Simulation summary

With r2SCAN meta-GGA, we obtain for intermetallic TaTi5Pt2 (P-4m2) (at the lattice parameters of TaTi5Fe2) an elastic constant C33 of 381.6 GPa, an elastic constant C44 of 81.34 GPa, a Poisson's ratio (Hill average) of 0.329, a longitudinal speed of sound in a polycrystal of 5.716 km/s, a transverse speed of sound in a polycrystal of 2.886 km/s and an elastic Debye temperature of 391.4 K.
Calculations on barium tantalum niobium oxide (Ba2TaNbO7) (Amm2) with DFT (PBEsol) yield a mean electron mass of 0.80 m_e.
With HSE06 hybrid DFT, we obtain for intermetallic Sc2HfZr2Co2 (P1) (+1% uniaxial deformation along [100]) (remark: doubtful: the average over energy may be far from the value at the Fermi level itself, and can even change the other way) a density of states within about 0.4 eV of the Fermi level of 0.826 states/eV per atom.
With HSE12s, we obtain for intermetallic FePt3 (I4/mmm) (-0.75% equibiaxial strain in (001)) (remark: doubtful) an energy relative to the unstrained cell of 1.653 meV/atom and a mean in-plane stress, positive in tension of -2.254 GPa.
With PBEsol+SOC, we obtain for SrMnTeO6 (P312) a largest spin moment on one atom of 2.675 μB and a largest orbital moment on one atom, in size of 0.022 μB.
Calculations on intermetallic Ni3AuInBi (P-6m2) with PET-OMat-S (machine-learned potential) yield a volume of 17.1 Å³/atom.
Calculations on Al5P3As2 (C2) with r2SCAN meta-GGA yield a volume of 21.4 Å³/atom.
With r2SCAN meta-GGA, we obtain for Ti3Ni4 (I4/mmm) an energy of formation of -0.33 eV/atom.
Calculations on rock-salt ScN with PET-OMat-S (machine-learned potential) (remark: without LO-TO splitting) yield a top optical phonon of 278 cm-1. In the lab, ScN (Fm-3m) shows a highest zone-centre phonon of 340.7 cm⁻¹ (film, spectroscopic ellipsometry).
Calculations on cadmium cobalt aluminum oxide (CdCoAl4O8) (F-43m) with PET-OMat-S (machine-learned potential) yield a bulk modulus of 178 GPa.
Calculations on cadmium beryllium selenide (Cd3Be2Se5) (Imm2) with DFT (PBEsol) yield a bulk modulus of 58 GPa.
Calculations on beryllium tin lead arsenide (Be2SnPbAs4) (I-4) (under 1 GPa pressure) with DFT (PBEsol) yield a density of states within about 0.2 eV of the Fermi level of 0.029 states/eV per atom.
Calculations on barium bismuth oxide (Ba7Bi3O2) (I4/mmm) with SevenNet-l3i5 (machine-learned potential) yield a lowest optical phonon at the zone centre (negative if imaginary) of 19.91 cm⁻¹.
Calculations on titanium nickel germanide (TiNi3Ge2) (P63/mmc) with SevenNet-0 (machine-learned potential) yield a shear modulus (Hill average) of 25.59 GPa, a Young's modulus (Hill average) of 72.95 GPa, an elastic constant C11 of 217.0 GPa, an elastic constant C12 of 167.1 GPa, an elastic constant C13 of 128.0 GPa and an elastic constant C33 of 200.7 GPa.
Calculations on lutetium lead carbide (Lu3PbC) (Pm-3m) with DFT (PBEsol) yield a volume of 21.0 Å³/atom.
With MACE-MPA-0 (machine-learned potential), we obtain for Mn3STe2 (P3m1) a lowest optical phonon at the zone centre (negative if imaginary) of 21.82 cm⁻¹.
Calculations on Ag8SiGe3S12 (P1) with DFT (PBEsol) yield a hole mass (harmonic mean over directions) of 1.710 m_e.
With r2SCAN meta-GGA, we obtain for TaTi3Si4C8 (R3m) a density of states within about 0.4 eV of the Fermi level of 0.164 states/eV per atom.
With HSE06 hybrid DFT, we obtain for In3P2As (P-4m2) (P-4m2 chemical order, 22% hetero-pairs) a computed band gap of 1.01 eV.
Calculations on Mg2CdBN3 (P63/mmc) with AM05 yield a bulk modulus of 95 GPa.
Calculations on CO2 (Pa-3) with rVV10 (remark: doubtful: two programs disagree under rVV10) yield a volume of 13.9 Å³/atom. As measured, it has a volume of 14.82 Å³/atom (150 K, diffraction).
Calculations on GeTiO3 (Pm-3m) with DFT (PBEsol) yield a shear modulus (Hill average) of 88.36 GPa, a Young's modulus (Hill average) of 230.8 GPa, an elastic constant C11 of 347.6 GPa, an elastic constant C12 of 123.3 GPa and an elastic constant C44 of 75.27 GPa.
With DFT (PBEsol), we obtain for cesium indium bismuth iodide (Cs2InBiI6) (Fm-3m) a volume of 47.4 Å³/atom.
Calculations on sodium aluminum hydride (Na2AlH5) (P4/mmm) (+1.2% equibiaxial strain in (110)) with DFT-LDA yield a mean electron mass of 0.42 m_e.
With MACE-MPA-0 (machine-learned potential), we obtain for intermetallic Co4Ni3Pd (P2/m) a bulk modulus of 207 GPa.
Calculations on intermetallic Zr3Co2Ga3 (P-62m) with PET-OMat-S (machine-learned potential) (remark: without LO-TO splitting) yield a top optical phonon of 217 cm-1.
Calculations on intermetallic Ca2Pt2GaSn3 (Cm) (under 1.5 GPa pressure) with HSE06 hybrid DFT yield a volume of 21.4 Å³/atom.
With DFT (PBEsol), we obtain for intermetallic Mo3RuIrPt (Amm2) an energy of formation of -0.15 eV/atom.
With HSE06+BSE, we obtain for SiN2 (Pa-3) (+1.2% uniaxial strain along [001]) a refractive index at 589 nm with excitons of 2.340.
Calculations on rubidium yttrium indium bromide (RbYIn2Br6) (R3) with r2SCAN+rVV10 (remark: doubtful: it includes the strain energy of another functional's geometry) yield an energy of formation of -1.70 eV/atom.
Calculations on intermetallic TaMnNiRh (I-4m2) with DFT (PBEsol) yield a density of states within about 0.4 eV of the Fermi level of 0.838 states/eV per atom and a largest spin moment on one atom of 2.390 μB.
Calculations on C6H16O14 (P-1) (under 0.5 GPa pressure) with evGW0@r2SCAN yield a computed band gap of 8.24 eV.